Within Stillinger-Weber (force field), ordered Cd0.25Zn0.75Se0.5Te0.5 (Pm) ((010)-plane biaxial strain: -1.2%) (remark: without LO-TO splitting) is found to have a highest zone-center phonon of 309 cm⁻¹.

Within DFT-r2SCAN, CdO3Zr (Pnma) (remark: without LO-TO splitting) is found to have a highest zone-center phonon of 753 cm⁻¹.

Within r²SCAN+D4, Mg2KInS4 (I-42m) (on the lattice of Mg2AgInS4) (remark: without LO-TO splitting) is found to have a highest zone-center phonon of 405 cm⁻¹.

Within MACE-MPA-0+D3(BJ) (machine-learned potential), MoS6SnW (Cm) (under uniaxial strain of +2% in the [010] direction) (remark: without LO-TO splitting) is found to have a highest zone-center phonon of 404 cm⁻¹.

B2GaNP2 (P3m1) was studied in DFT-r2SCAN (remark: without LO-TO splitting), where its highest zone-center phonon equals 907 cm⁻¹.

NiPdV4 (Cmmm) was studied in DFT-PBEsol (remark: without LO-TO splitting), where its highest zone-center phonon equals 305 cm⁻¹.

In experiments on H4NF (P63mc), the highest zone-centre phonon is 2876 cm⁻¹ (powder, Raman spectroscopy). H4NF (P-43m) was studied in SevenNet-0 (machine-learned potential) (remark: without LO-TO splitting), where its highest zone-center phonon equals 3015 cm⁻¹.

Within Stillinger-Weber (force field), Hg3Se2Te (P3m1) (lattice parameters set to Cd3Se2Te values) (remark: without LO-TO splitting) is found to have a highest zone-center phonon of 213 cm⁻¹.

Within DFT (LDA), Sb2Se2Te (R3m) (remark: without LO-TO splitting) is found to have a highest zone-center phonon of 190 cm⁻¹.

GaAlB2As4 (Cm) was studied in DFT-PBEsol (remark: without LO-TO splitting), where its highest zone-center phonon equals 624 cm⁻¹.

AgH6RhTl2 (P-3m1) was studied in WC (remark: without LO-TO splitting), where its highest zone-center phonon equals 1815 cm⁻¹.

Ag5Rh (P4/mmm) was studied in DFT-r2SCAN (remark: without LO-TO splitting), where its highest zone-center phonon equals 188 cm⁻¹.

Within MACE-MPA-0+D3(BJ) (machine-learned potential), Ba3Sc4O9 (R-3) (remark: without LO-TO splitting) is found to have a highest zone-center phonon of 709 cm⁻¹.

Within HSEsol, Y2Ru2Zn (Immm) (+3.6% shear strain between [010] and [100]) (remark: without LO-TO splitting) is found to have a highest zone-center phonon of 215 cm⁻¹.

Within rev-vdW-DF2, AuHTe (P-1) (remark: without LO-TO splitting) is found to have a highest zone-center phonon of 4186 cm⁻¹.

Within DFT-HSE06, Al2Ga2SbAs3 (Pmm2) (remark: without LO-TO splitting) is found to have a highest zone-center phonon of 380 cm⁻¹.